| formula | symmetry | case | experiment | theory | result |
|---|---|---|---|---|---|
| ordered Cd0.8Zn0.2S | #160 | - | - | G0W0 with spin-orbit coupling | computed bandgap energy 2.45 eV |
| Zr4CoCu | #124 | interstitial hydrogen atom | - | r2SCAN | H binding energy (one added atom) 0.80 eV; volume change on inserting one H atom 2.7 Å^3; ΔM_tot of the cell on adding one H atom 0.00 μ_B |
| Fe3CoNi6 | P21/m | (010) surface, slab: large | - | learned potential, on a structure that it relaxed and DFT didn't | E_ads(F) from an ML potential on its own relaxed geometry without DFT relaxation -0.709 eV |
| Nb6GeSb | #200 | - | - | r2SCAN | formation energy -0.33 eV per atom |
| CdInAsS | #29 | light: sun, lifetime: 1, gap: HSE06, bands: semilocal | - | a photovoltaic cell's simulation (drift-diffusion, with HSE06's gap and AMSET on r²SCAN's bands) | PCE under solar illumination 16.4 %; Voc under sunlight 0.60 V; Jsc/Pin under sunlight 369 mA/W; fill factor (FF) under sunlight 74 % |
| Zr4SiAs (111) | #124 | - | - | r2SCAN | E_surf 1.98 J m-2 |
| Ga4SnSb2Se | I-42m | Fe on Ga's site | - | r²SCAN+rVV10, against HSE06's band edges | defect acceptor level above the valence band edge 0.34 eV; deepest defect level measured from the nearest band edge 0.33 eV |
| SrCu4P3 | #123 | - | - | r2SCAN | elongation ratio of the Wulff shape 1; flatness of the Wulff construction 1.37; fractional area of the dominant set of symmetry-equivalent faces on the Wulff polyhedron 70 %; average surface energy γ_avg of the Wulff particle 0.67 J m-2; ΔEf (5 nm particle) -0.369 eV per atom; equilibrium morphology sphericity 0.90 |
| boron nitride (BN) | #42 | - | BN (hexagonal layered (hBN), P63/mmc): size of the birefringence 0.9 (single crystal, at 250 nm, optically negative, imaging spectroscopic ellipsometry); BN (zincblende, F-43m): refractive index 2.117 (nominally at 540-590 nm) | r²SCAN, of the electrons alone, at long wavelengths | birefringence 0.502; optical refractive index 1.952 |
| Y2Fe3Al | #166 | - | - | r2SCAN | surface energy γ of the lowest-energy face in its most stable termination 1.23 J m-2; work function Φ for the most stable facet and termination 3.06 eV |
| antiperovskite Ca3TlN | - | - | - | r²SCANh | formation energy -0.75 eV per atom |
| BiZn2VO6 | Pnma | - | - | r2SCAN | formation energy -1.91 eV per atom |